Compound	Space group	Case	lab value	Method	Result
Ni8La3P8	P4/mmm	(001) facet, non-spin-polarized	-	r2SCAN	work function 5.1 eV
MoGeSi	P4/nmm	-	-	r2SCAN	K_0 185 GPa
AlCuTeS	Cc	-	-	HSE06	net magnetic moment μ 0.0 μB per atom
AlGaZnGeP4	I-4	-	-	r2SCAN+rVV10	K_0 89 GPa
Sn2BeMgP4	I-4	-	-	r2SCAN	K_0 70 GPa
Cu2LaKSb2S6	Pmn2_1	-	-	r2SCAN+rVV10	E_f -0.9 eV atom⁻¹
AlNi7P	Pmmm	-	-	r2SCAN	V/N 11 Å³ per atom
hexagonal ZrO	P-62m	(21-30) facet	-	r2SCAN	surface energy σ 2.0 J/m^2
As2O3	Pna2_1	-	As2O3 (P21/c): bulk modulus = 15.4 GPa (fitted together with its high-pressure forms, by compression)	r2SCAN	K_0 13 GPa
Ba2O	P-3m1	(10-12) surface	-	r2SCAN+rVV10	surface energy σ 0.4 J/m^2
VTaSr2O6	I4/m	-	-	r2SCAN+U	density 6.71 g/cc; energy above the lowest-energy combination of other phases -46 meV atom⁻¹
PbO	Aem2	-	PbO (P4/nmm): volume = 19.83 Å³/atom (295 K, diffraction)	r2SCAN+rVV10	V/N 19 Å³ per atom
tetragonal Cr2B	-	-	-	PBEsol	net magnetic moment μ 0.0 μB per atom
Zr4Ge3As4Te	Pmm2	-	-	r2SCAN	density 7.09 g/cc; E_coh 4.88 eV atom⁻¹; total DOS at the Fermi energy 0.245 per eV per atom
Al2Ni9Zn11Li2O24	P-3m1	-	-	r2SCAN+U	E_f -1.7 eV atom⁻¹
CsLaZnTe3	Cmcm	-	band gap = 2.12 eV (orthorhombic, approximate)	DD-RSH-CAM with spin-orbit coupling	calculated energy gap 2.5 eV
Al6Fe	Cmcm	slab: large	-	r2SCAN	ΔE_Cl* (r2SCAN) -1.76 eV; ΔE_OH* (r2SCAN) -1.79 eV; r2SCAN adsorption energy of Cl relative to that of OH 0.03 eV
Zr3O5Cl2	C2/m	-	-	HSE06	calculated direct band gap 4.88 eV; calculated E_gap with SO coupling 4.86 eV
Ba3ScRuAsO4	P4/nmm	-	-	PBEsol	net magnetic moment μ 0.0 μB per atom
NaNbO3	P212121	F on O's site	-	the study of a defect (r2SCAN, against HSE06's band edges)	defect formation energy at mid-gap under the most favorable growth conditions -1.58 eV
Au5Bi2Sb4	C2/c	(11-2) surface	-	r2SCAN+D4	work function 4.5 eV
Al12Ga	R-3	-	-	r2SCAN	K_0 90 GPa
Pb3K2O4	P1	-	-	r2SCAN	E_f -1.3 eV atom⁻¹
Zr2CuN2S2	R3m	-	-	r2SCAN	shear modulus 43 GPa; tensile modulus 116 GPa